Computed values

Compound  Symmetry  Case  Method  Remark  Result  measured
dissociation of SiH<sub>2</sub>I<sub>2</sub>* into SiHI<sub>2</sub>* and H* on Si-terminated hexagonal MoSi<sub>2</sub>(10-11)  -  -  optB88-vdW//rev-vdW-DF2  not checked against measurements; the surface itself rearranges; an adsorbate has partly split  reaction energy relative to isolated adsorbed species, without coadsorbate interactions -1.01 eV  -
clean Cu(111) vs. SiOCH modelled as methylated a-SiO<sub>2</sub> with 2.8 Si-CH<sub>3</sub>/nm² and 1.4 OH/nm²  -  initial uptake of bis(ethylcyclopentadienyl)ruthenium after the inhibitor (dimethylamino)trimethylsilane (100 Pa; a full layer wherever it stays), precursor at 10 Pa  transition-state theory on r2SCAN+rVV10 (no better than guessing on published processes)  this method missed its lab check on sticking probabilities; first steps on ideal surfaces, not a film's selectivity; one patch of a glass that a learned potential made; the slab may have a lower form; this approach missed its lab check on selectivity; uptake on Cu(111) may be too high  log10 of the Cu(111)/SiOCH uptake rate ratio at 250 °C 20.5; log10 of the Cu(111)/SiOCH uptake rate ratio at 350 °C 16.7  -
C interstitial at the asymmetric Σ33 (-2 -13 5)/(-3 -3 2) grain boundary in bcc Mo (misorientation angle 33.6°)  -  site ranked 72 of 76 from the most stable by a learned potential, 0.72 solute atoms per nm²  r2SCAN meta-GGA  -  smallest distance between an carbon atom and any molybdenum atom 1.93 Å; Bader partial charge on the C solute -1.54 e; Voronoi cell volume of the C solute 9.7 Å^3  -
added hydrogen atom in amorphous WN  -  in one cell, at the most stable site, with nearby atoms N 1.03, N 2.33, N 2.40 Å away, without zero-point energy  RPBE on rescaled r2SCAN geometries  not checked against measurements; a learned potential made the glass  E<sub>sol</sub> (most stable site, per atom, vs. H<sub>2</sub> gas) -0.11 eV  -
clean Cu(111) surface  -  full inhibitor layer of (dimethylamino)trimethylsilane (bound by SiMe3(NMe2) → SiC5H14N* + ½ H2), 1.48 nm² cell, 2.7 molecules per nm²  r2SCAN+rVV10  the full layer is unfavourable at 200 °C and 100 Pa; the full layer's count is a toss-up; this layer may not form  maximum pinhole diameter after loss of the most weakly bound molecule 5.2 Å; A<sub>vdW</sub>/A<sub>surface</sub>, with A<sub>vdW</sub> the area covered by the molecules' van der Waals spheres 0.98; maximum opening diameter 0.5 Å; ⟨z<sub>top</sub>⟩ of the adsorbed molecules relative to the surface 6.2 Å  -
splitting of surface-bound Zn(C<sub>2</sub>H<sub>5</sub>) into one zinc adatom and adsorbed C<sub>2</sub>H<sub>5</sub> on the (111) face of rhodium  -  -  harmonic transition-state theory on r2SCAN+rVV10//rev-vdW-DF2  the same calculation in rev-vdW-DF2 missed its lab check on barriers; the slab's lower magnetic state isn't used  base-10 logarithm of the forward reaction rate constant in s⁻¹ at 200 °C 8.6; base-10 logarithm of the forward reaction rate constant in s⁻¹ at 300 °C 9.2; base-10 logarithm of the forward reaction rate constant in s⁻¹ at 400 °C 9.6; log10(k<sub>rev</sub>/s⁻¹) at 300 °C, per site at unit coverages 8.2  -
rutile-type cobalt(II) fluoride  -  -  RPBE//rev-vdW-DF2  open d shells are described poorly without a U; only collinear orders in a small cell were searched  net magnetisation per formula unit 0.00 μB; largest atomic magnetic moment 2.64 μB  ordered moment = 2.57 μB (for Co, at a low temperature)
gaseous RuClBr3⁻  -  quartet, anion of: tribromochlororuthenium  r2SCAN-D4//ωB97X-D3(BJ)  a ground state's spin is unsure  ΔE(quartet → sextet) excluding zero-point energy 0.00 eV; doublet–quartet electronic energy gap (E<sub>D</sub> − E<sub>Q</sub>) 0.48 eV  -
a free-standing (011) film of 8 cation layers cut from polar orthorhombic (Pca21) Hf0.5Zr0.5O2  -  polar axis c, Hf and Zr in alternate planes, at +3% biaxial strain, with 1 × (OH⁻ added on the positive face and H⁺ added on the negative face) per 40 Å² cell  r2SCAN+rVV10  not checked against measurements; rough, as the bare film leaves this phase  adsorption energy ΔE<sub>ads</sub> of H<sub>2</sub>O on the bare slab, normalized per pair of surface charges added (negative if stabilizing) -1.341 eV  -
clean Ir(111) surface  -  surface Ir atom (bonded to 9 Ir, and to Zn of the adsorbate; level with the adsorbate-free surface's top heavy atom; one of 3 alike) beside the adsorbed product of the step ZnEt* → Zn* + Et* (earlier: ZnEt2 dissociates at its bond to Et), coverage 0.98 per nm²  r2SCAN on r2SCAN+rVV10 geometries  the product may have lower forms  Ir Bader charge (ground state) -0.17 e; net Bader charge of the core-ionized iridium atom, core-hole charge included -0.32 e; range of initial-state Ir 4f7/2 core-level shifts among like atoms (max − min) 0.05 eV  -
amorphous In-Ga-Zn oxide (In:Ga:Zn = 3:1:2)  -  O atom (neighbours Ga at 1.86 Å (which has 4 O), Zn at 1.87 Å (4 O), In at 2.16 Å (5 O); 3.18 Å from the defect) at an O vacancy (charge +1; the missing O was bonded to 1 In and 2 Zn; nearest metals In at 2.0 Å, Zn at 2.1 Å, Zn at 2.2 Å, In at 3.3 Å and Ga at 3.5 Å)  LAK on r2SCAN geometries  a learned potential made the glass; this form is never the stable one in HSE06  s-like net spin within the atom's PAW radius 0.005 electrons; n<sub>p</sub>↑ − n<sub>p</sub>↓ within the atomic PAW sphere 0.075 electrons  -
hexagonal TaN (tantalum nitride)  P-6m2  vacancy-mediated Ru diffusion, on Ta's site, paired with a vacancy of Ta  optB86b-vdW on r2SCAN geometries  the same calculation in r2SCAN missed its lab check  extrinsic diffusion activation energy (fixed vacancy concentration) 2.50 eV  -
Si<sub>2</sub>HCl<sub>5</sub> → SiCl<sub>3</sub> + SiHCl<sub>2</sub> (gas phase)  -  parent molecule: pentachlorodisilane  B2GP-PLYP-D3(BJ)//ωB97X-D3(BJ)  not checked against measurements  bond dissociation energy D_0 3.26 eV  -
Si (silicon)  -  As hopping between interstitial positions, path: the lowest for long-range travel, charge -1  DD-r2SCAN  -  migration barrier 0.62 eV  -
metal–insulator–metal stack (P42/nmc ZrO<sub>2</sub> (100) film, CoSi<sub>2</sub> (001) electrodes with Si termination, short-circuited)  -  8 cation planes thick, clamped to the polar phase's lattice, pseudocubic indices, fourfold axis in the plane along the polar phase's long axis, fluorite-type CoSi2 strained to fit the film, abrupt single-domain model  PBEsol on r2SCAN+rVV10 geometries  not checked against measurements; the film's middle turned polar  through-thickness electric field in the film (absolute value) 0.1 MV/cm  -
vacant O site in amorphous InGaZnO<sub>4</sub> (3 K/ps quench)  -  168-atom sample no. 1  r2SCAN + transition-state theory  a learned potential made the glass; not checked against measurements  Arrhenius E<sub>a</sub> of defect diffusivity D, charge +2, 100–400 °C 1.53 eV; log10 of the Arrhenius prefactor of the diffusivity in cm²/s for charge +2 between 100 and 400 °C -0.3  -
C(ads) on the (Ni,Si)-terminated (111) face of NiSi  -  axes b < a < c, 1.3 C atoms/nm², most stable site  r2SCAN+rVV10 on rescaled rev-vdW-DF2 geometries  the same calculation in rev-vdW-DF2 missed its lab check on pure metals  C adsorption energy relative to gas-phase CH<sub>4</sub> − 2 H<sub>2</sub> (negative = exothermic) 2.03 eV  -
a-In-Ga-O (cation ratio In:Ga = 1:5)  -  Ga atom (bonded to 4 O; 3.97 Å from the defect) at an O vacancy (charge +2; the missing O was bonded to 1 In and 3 Ga; nearest metals In at 2.0 Å, Ga at 2.2 Å, Ga at 2.4 Å, Ga at 2.8 Å and Ga at 3.3 Å)  r2SCAN meta-GGA  such values missed their lab check; a learned potential made the glass; includes a lasting rearrangement of the glass  C_Q (e²qQ/h) of ⁷¹Ga 26.0 MHz; asymmetry parameter η of the electric field gradient tensor 0.31  -
single gas-phase pair of neutral O and Y atoms  -  lowest electronic state found, head-on collision, by centre-of-mass energy  scalar-relativistic CCSD(T)  not checked against measurements  minimum internuclear distance at a collision energy of 1 eV 1.328 Å; minimum internuclear distance at a collision energy of 3 eV 1.290 Å; minimum internuclear distance at a collision energy of 10 eV 1.193 Å; minimum internuclear distance at a collision energy of 30 eV 1.042 Å; minimum internuclear distance at a collision energy of 100 eV 0.840 Å; minimum internuclear distance at a collision energy of 300 eV 0.645 Å  -
single gas-phase pair of neutral S and Y atoms  -  lowest electronic state found, relative to the separate atoms  scalar-relativistic Hartree-Fock  not checked against measurements  energy relative to the separated atoms at R = 1.1 Å 82.05 eV; energy relative to the separated atoms at R = 1.2 Å 54.70 eV; energy relative to the separated atoms at R = 1.3 Å 36.54 eV; energy relative to the separated atoms at R = 1.4 Å 24.40 eV; energy relative to the separated atoms at R = 1.5 Å 15.57 eV; energy relative to the separated atoms at R = 1.6 Å 9.199 eV  -
reaction CHCHCCH<sub>2</sub>O* + O* → CCHCCH<sub>2</sub>O* + OH* on the Ru(10-11) surface  -  -  optB88-vdW//rev-vdW-DF2  the same calculation in rev-vdW-DF2 missed its lab check  reaction barrier referenced to the separately adsorbed reactants 1.37 eV  -
β-Si<sub>3</sub>N<sub>4</sub>(0001) with mixed NH<sub>2</sub> (6.0 per nm²) and NH (6.0 per nm²) termination  -  reaction N-WCl4* + NH3 → N-WCl3(NH2)* + HCl (co-reactant's ligand exchange; following N-H* + WCl5 → N-WCl4* + HCl; the grafted W is bonded to one N of the surface; one surface proton has also moved), 1.50 nm² cell  transition-state theory on ωB97M-V//r2SCAN+rVV10  r2SCAN+rVV10 missed its lab check on barriers; the products lie above the transition state  log10(k/s⁻¹) from the adsorbed state at 400 °C 2.7  -
gas-phase dissociative electron attachment e⁻ + GeH2Et → GeH2⁻ + C2H5  -  -  PBE0-D3(BJ)//ωB97X-D3(BJ)  not checked against measurements  0 K thermochemical limit for the reaction 0.89 eV  -
TiAl  P4/mmm  S migration by the interstitial mechanism, in the slowest direction, within the (001) plane  PBEsol + harmonic transition-state theory on rescaled r2SCAN geometries and vibrations  not checked against measurements; run without spin, though r2SCAN would give the crystal moments; most of the impurity would be trapped at vacancies, so a measured diffusivity would be lower  log10 diffusivity (m²/s, T = 100 °C) -31.9; log10 diffusivity (m²/s, T = 400 °C) -20.2; log10 diffusivity (m²/s, T = 800 °C) -14.8; diffusion activation energy Q (from the slope of the Arrhenius plot at 400 °C) 1.95 eV; log10 of the diffusion pre-exponential factor D<sub>0</sub> (m²/s) at 400 °C -5.6  -
S divacancy (both sites in one atomic plane) in a puckered SnS monolayer in vacuum  -  -  HSE06 hybrid DFT  the same atoms are lower as another defect; not checked against measurements  pair binding energy (positive if bound) for neutral defects 0.33 eV  -
1T-ZrS<sub>2</sub> monolayer, free-standing, with one top-side S point vacancy and one Sb atom  -  where it lands from below  r2SCAN+rVV10  -  net Bader charge of Sb 0.63 e; shortest Sb–S distance d<sub>min</sub> 2.48 Å; shortest Sb–Zr distance d<sub>min</sub> 2.98 Å  -
gas-phase reaction Hf(OMe)3(OtBu) → Hf(OMe)3 + OtBu  -  -  PBE0-D3(BJ)  not checked against measurements  bond dissociation enthalpy, ΔH_298 475.0 kJ/mol; ΔS of reaction at T = 298 K and p = 1 bar 212 J/(mol K)  -
an extra Mo atom in amorphous Zn2SiO4  -  mean over cells' lowest sites  DD-PBE0 on r2SCAN geometries  not checked against measurements; a learned potential made the glass  (3+/4+) transition level above the valence band 2.13 eV  -
the gas-phase dissociative electron attachment e⁻ + Zn(SMe) → Zn + SMe⁻  -  -  PBE0-D3(BJ)//ωB97X-D3(BJ)  not checked against measurements  0 K thermochemical limit for the reaction -0.68 eV  -
Hf  P63/mmc  interstitial H, under 1 bar of H2, if no compound forms  RPBE on rescaled r2SCAN geometries  -  common logarithm of the equilibrium H-to-host atom ratio in solid solution at 800 °C -2.3  -
free-standing 2H-MoS<sub>2</sub> monolayer with an adsorbed In atom  -  -  r2SCAN+rVV10  -  thermodynamically stable charge state with the Fermi level at mid-gap 1 e  -
Te-doped Ge (Fd-3m, 6.8×10²⁰ cm⁻³, 1.56 at.% substitutional Te)  -  periodic array of neutral dopants, at the undoped r2SCAN lattice, conduction band edge taken at L  r2SCAN meta-GGA  not checked against measurements  spin-orbit correction to the Fermi energy measured from the conduction band minimum of the undoped host with rigid bands at the same electron density 0.000 eV  -